Formula & Symmetry & System & Method & Result & experiment \\
\hline
alpha-Ta2C & P-3m1 & +0.8% biaxial strain in the (11-20) plane & SCAN+rVV10 & electronic density of states near the Fermi level (within about 0.2 eV) 0.230 states/eV per atom; E_strained − E_unstrained 2.935 meV atom⁻¹; ⟨σ∥⟩ (tension positive) 4.330 GPa & - \\
TaFePtPd & I-4m2 & - & LDA (VWN) & magnetic moment per atom 0.47 μ_B/atom & - \\
Zr3Ti3Ge2Sb & P-62m & - & vdW-DF3-opt2 & volume 18.6 Å^3/atom & - \\
GeTiO4 & Cmmm & - & DD-PBE0 & calculated bandgap 2.80 eV & - \\
MgMnPt2 & Pmmm & at 3 GPa & DFT-PBEsol & magnetic moment per atom 0.00 μ_B/atom & - \\
ZrCd2 & Fddd & - & DFT-HSE06 & volume 22.0 Å^3/atom & - \\
AlSb3S2Se4 & Cm & - & DFT-r2SCAN & conduction-band effective mass 0.52 m0 & - \\
Ba2CdCu & R3m & on the lattice of Ba2AgCu & DFT (LDA) & electronic density of states near the Fermi level (within about 0.2 eV) 0.850 states/eV per atom; average Fermi velocity 3.947 10⁵ m/s & - \\
Sb2SnSe5 & P1 & - & SCAN+rVV10 & calculated min. direct gap 1.602 eV & - \\
ZrAsSe & Immm & - & DFT-HSE06 & calculated bandgap 0.00 eV & - \\
In3AlS6 & R3 & - & DFT (LDA) & lowest zone-centre optic mode frequency (negative when imaginary) 69.19 cm⁻¹ & - \\
Ti2Zr3WC3 & P3m1 & - & DFT-PBEsol & heat of formation -0.52 eV atom⁻¹ & - \\
gray antimony (Sb) & - & -0.5% biaxial strain in the (11-20) plane & DFT-PBEsol & volume 29.7 Å^3/atom & unstrained Sb (R-3m): volume 30.20 Å³/atom (diffraction) \\
BaSrNBr & R3m & - & vdW-DF & lowest zone-centre optic mode frequency (negative when imaginary) 71.92 cm⁻¹ & - \\
BaPd2Sn & R-3m & - & DFT-r2SCAN & volume 26.0 Å^3/atom & - \\
KPS & P2_1/m & - & DFT-r2SCAN & D_calc 2.075 g/cm3; mean nearest-neighbour (NN) spacing 2.405 Å; length of lattice vector a 6.323 Å; cell length b 3.703 Å; lattice parameter c 7.143 Å; ∠(a, c) of the conventional cell 102.2 degrees & - \\